{"formula": "PbZnPtPd", "sg": "Cmcm, #63", "xc": "a learned potential, on a structure that the potential relaxed and DFT didn't", "volume after relaxation with a machine-learning interatomic potential instead of DFT [A^3/atom]": 17.08, "MLFF formation energy E_form of the MLFF-optimised structure without DFT re-optimisation [eV per atom]": -0.379, "machine-learned force field energy above the hull of competing phases (MLFF-optimised geometry, not optimised by DFT) [meV atom⁻¹]": 85}
{"formula": "V2GaK3O8", "sg": "C2, #5", "xc": "a learned potential, on a structure that the potential relaxed and DFT didn't", "volume after relaxation with a machine-learning interatomic potential instead of DFT [A^3/atom]": 15.65, "MLFF formation energy E_form of the MLFF-optimised structure without DFT re-optimisation [eV per atom]": -2.364, "machine-learned force field energy above the hull of competing phases (MLFF-optimised geometry, not optimised by DFT) [meV atom⁻¹]": 36}
{"formula": "In7Rh15ScLa16C", "sg": "Cm, #8", "xc": "a learned potential, on a structure that the potential relaxed and DFT didn't", "volume after relaxation with a machine-learning interatomic potential instead of DFT [A^3/atom]": 23.13, "MLFF formation energy E_form of the MLFF-optimised structure without DFT re-optimisation [eV per atom]": -0.664, "machine-learned force field energy above the hull of competing phases (MLFF-optimised geometry, not optimised by DFT) [meV atom⁻¹]": 74}
{"formula": "BiV44", "sg": "I4/mmm, #139", "xc": "a learned potential, on a structure that the potential relaxed and DFT didn't", "volume after relaxation with a machine-learning interatomic potential instead of DFT [A^3/atom]": 13.84, "MLFF formation energy E_form of the MLFF-optimised structure without DFT re-optimisation [eV per atom]": 0.001, "machine-learned force field energy above the hull of competing phases (MLFF-optimised geometry, not optimised by DFT) [meV atom⁻¹]": 1}
{"formula": "tantalum pentoxide", "sg": "Fm-3m, #225", "xc": "a learned potential, on a structure that the potential relaxed and DFT didn't", "volume after relaxation with a machine-learning interatomic potential instead of DFT [A^3/atom]": 15.95, "MLFF formation energy E_form of the MLFF-optimised structure without DFT re-optimisation [eV per atom]": -3.027, "machine-learned force field energy above the hull of competing phases (MLFF-optimised geometry, not optimised by DFT) [meV atom⁻¹]": 60, "lab value": "Ta2O5 (Pmmm): volume 12.73 Å³/atom (diffraction); Ta2O5 (β): formation enthalpy -489 kcal/mol (powder, 298.15 K, combustion bomb calorimetry)"}
{"formula": "AgNO3", "sg": "P4332", "xc": "a learned potential, on a structure that the potential relaxed and DFT didn't", "volume after relaxation with a machine-learning interatomic potential instead of DFT [A^3/atom]": 26.96, "MLFF formation energy E_form of the MLFF-optimised structure without DFT re-optimisation [eV per atom]": -0.197, "machine-learned force field energy above the hull of competing phases (MLFF-optimised geometry, not optimised by DFT) [meV atom⁻¹]": 70, "lab value": "AgNO3 (Pbca): volume 12.97 Å³/atom (diffraction), formation enthalpy -124.39 kJ/mol (298.15 K)"}
{"formula": "Co2WTaSiB", "sg": "Pmc21, #26", "xc": "a learned potential, on a structure that the potential relaxed and DFT didn't", "volume after relaxation with a machine-learning interatomic potential instead of DFT [A^3/atom]": 11.60, "MLFF formation energy E_form of the MLFF-optimised structure without DFT re-optimisation [eV per atom]": -0.454, "machine-learned force field energy above the hull of competing phases (MLFF-optimised geometry, not optimised by DFT) [meV atom⁻¹]": 89}
{"formula": "Cu3La3BaIO12", "sg": "R-3c, #167", "xc": "a learned potential, on a structure that the potential relaxed and DFT didn't", "volume after relaxation with a machine-learning interatomic potential instead of DFT [A^3/atom]": 12.66, "MLFF formation energy E_form of the MLFF-optimised structure without DFT re-optimisation [eV per atom]": -2.087, "machine-learned force field energy above the hull of competing phases (MLFF-optimised geometry, not optimised by DFT) [meV atom⁻¹]": 93}
{"formula": "InZn2Pd2", "sg": "P4/mbm, #127", "xc": "a learned potential, on a structure that the potential relaxed and DFT didn't", "volume after relaxation with a machine-learning interatomic potential instead of DFT [A^3/atom]": 15.89, "MLFF formation energy E_form of the MLFF-optimised structure without DFT re-optimisation [eV per atom]": -0.479, "machine-learned force field energy above the hull of competing phases (MLFF-optimised geometry, not optimised by DFT) [meV atom⁻¹]": 84}
{"formula": "BiAs3O6", "sg": "I213, #199", "xc": "a learned potential, on a structure that the potential relaxed and DFT didn't", "volume after relaxation with a machine-learning interatomic potential instead of DFT [A^3/atom]": 21.59, "MLFF formation energy E_form of the MLFF-optimised structure without DFT re-optimisation [eV per atom]": -1.266, "machine-learned force field energy above the hull of competing phases (MLFF-optimised geometry, not optimised by DFT) [meV atom⁻¹]": 98}
{"formula": "Sc2V2WN", "sg": "P4/nmm", "xc": "a learned potential, on a structure that the potential relaxed and DFT didn't", "volume after relaxation with a machine-learning interatomic potential instead of DFT [A^3/atom]": 14.76, "MLFF formation energy E_form of the MLFF-optimised structure without DFT re-optimisation [eV per atom]": -0.651, "machine-learned force field energy above the hull of competing phases (MLFF-optimised geometry, not optimised by DFT) [meV atom⁻¹]": 89}
{"formula": "Zr4Sc10BaN15", "sg": "I4/m, #87", "xc": "a learned potential, on a structure that the potential relaxed and DFT didn't", "volume after relaxation with a machine-learning interatomic potential instead of DFT [A^3/atom]": 12.02, "MLFF formation energy E_form of the MLFF-optimised structure without DFT re-optimisation [eV per atom]": -1.878, "machine-learned force field energy above the hull of competing phases (MLFF-optimised geometry, not optimised by DFT) [meV atom⁻¹]": 138}
{"formula": "scandium monogermanide", "sg": "P63/mmc, #194", "xc": "a learned potential, on a structure that the potential relaxed and DFT didn't", "volume after relaxation with a machine-learning interatomic potential instead of DFT [A^3/atom]": 20.82, "MLFF formation energy E_form of the MLFF-optimised structure without DFT re-optimisation [eV per atom]": -0.748, "machine-learned force field energy above the hull of competing phases (MLFF-optimised geometry, not optimised by DFT) [meV atom⁻¹]": 100}
{"formula": "Al3WSc2", "sg": "R-3m, #166", "xc": "a learned potential, on a structure that the potential relaxed and DFT didn't", "volume after relaxation with a machine-learning interatomic potential instead of DFT [A^3/atom]": 17.90, "MLFF formation energy E_form of the MLFF-optimised structure without DFT re-optimisation [eV per atom]": -0.383, "machine-learned force field energy above the hull of competing phases (MLFF-optimised geometry, not optimised by DFT) [meV atom⁻¹]": 22}
{"formula": "Ta4InGaSnC2", "sg": "P3m1", "xc": "a learned potential, on a structure that the potential relaxed and DFT didn't", "volume after relaxation with a machine-learning interatomic potential instead of DFT [A^3/atom]": 15.83, "MLFF formation energy E_form of the MLFF-optimised structure without DFT re-optimisation [eV per atom]": -0.488, "machine-learned force field energy above the hull of competing phases (MLFF-optimised geometry, not optimised by DFT) [meV atom⁻¹]": 29}
{"formula": "LiVF6", "sg": "P312", "xc": "a learned potential, on a structure that the potential relaxed and DFT didn't", "volume after relaxation with a machine-learning interatomic potential instead of DFT [A^3/atom]": 12.81, "MLFF formation energy E_form of the MLFF-optimised structure without DFT re-optimisation [eV per atom]": -2.744, "machine-learned force field energy above the hull of competing phases (MLFF-optimised geometry, not optimised by DFT) [meV atom⁻¹]": 58}
{"formula": "FeTiB6", "sg": "Pmmn, #59", "xc": "a learned potential, on a structure that the potential relaxed and DFT didn't", "volume after relaxation with a machine-learning interatomic potential instead of DFT [A^3/atom]": 7.73, "MLFF formation energy E_form of the MLFF-optimised structure without DFT re-optimisation [eV per atom]": -0.388, "machine-learned force field energy above the hull of competing phases (MLFF-optimised geometry, not optimised by DFT) [meV atom⁻¹]": 79}
{"formula": "Hf10Ge7", "sg": "P-31m, #162", "xc": "a learned potential, on a structure that the potential relaxed and DFT didn't", "volume after relaxation with a machine-learning interatomic potential instead of DFT [A^3/atom]": 18.68, "MLFF formation energy E_form of the MLFF-optimised structure without DFT re-optimisation [eV per atom]": -0.767, "machine-learned force field energy above the hull of competing phases (MLFF-optimised geometry, not optimised by DFT) [meV atom⁻¹]": 23}
{"formula": "Cu2HgSnTe4", "sg": "Pna21", "xc": "a learned potential, on a structure that the potential relaxed and DFT didn't", "volume after relaxation with a machine-learning interatomic potential instead of DFT [A^3/atom]": 29.43, "MLFF formation energy E_form of the MLFF-optimised structure without DFT re-optimisation [eV per atom]": -0.171, "machine-learned force field energy above the hull of competing phases (MLFF-optimised geometry, not optimised by DFT) [meV atom⁻¹]": 37}
{"formula": "PbHf24Si7O64", "sg": "C222", "xc": "a learned potential, on a structure that the potential relaxed and DFT didn't", "volume after relaxation with a machine-learning interatomic potential instead of DFT [A^3/atom]": 10.58, "MLFF formation energy E_form of the MLFF-optimised structure without DFT re-optimisation [eV per atom]": -3.618, "machine-learned force field energy above the hull of competing phases (MLFF-optimised geometry, not optimised by DFT) [meV atom⁻¹]": 58}
{"formula": "Nb4PdPb", "sg": "P4/nmm", "xc": "a learned potential, on a structure that the potential relaxed and DFT didn't", "volume after relaxation with a machine-learning interatomic potential instead of DFT [A^3/atom]": 19.10, "MLFF formation energy E_form of the MLFF-optimised structure without DFT re-optimisation [eV per atom]": -0.045, "machine-learned force field energy above the hull of competing phases (MLFF-optimised geometry, not optimised by DFT) [meV atom⁻¹]": 88}
{"formula": "AlLi3S3", "sg": "Pnma, #62", "xc": "a learned potential, on a structure that the potential relaxed and DFT didn't", "volume after relaxation with a machine-learning interatomic potential instead of DFT [A^3/atom]": 18.34, "MLFF formation energy E_form of the MLFF-optimised structure without DFT re-optimisation [eV per atom]": -1.493, "machine-learned force field energy above the hull of competing phases (MLFF-optimised geometry, not optimised by DFT) [meV atom⁻¹]": 50}
{"formula": "La2Si2O7", "sg": "P21/c", "xc": "a learned potential, on a structure that the potential relaxed and DFT didn't", "volume after relaxation with a machine-learning interatomic potential instead of DFT [A^3/atom]": 12.81, "MLFF formation energy E_form of the MLFF-optimised structure without DFT re-optimisation [eV per atom]": -3.626, "machine-learned force field energy above the hull of competing phases (MLFF-optimised geometry, not optimised by DFT) [meV atom⁻¹]": -52, "lab value": "La2Si2O7 (P-1): volume 13.17 Å³/atom (diffraction)"}
{"formula": "TiGaLiO4", "sg": "R3, #146", "xc": "a learned potential, on a structure that the potential relaxed and DFT didn't", "volume after relaxation with a machine-learning interatomic potential instead of DFT [A^3/atom]": 12.96, "MLFF formation energy E_form of the MLFF-optimised structure without DFT re-optimisation [eV per atom]": -2.691, "machine-learned force field energy above the hull of competing phases (MLFF-optimised geometry, not optimised by DFT) [meV atom⁻¹]": 79}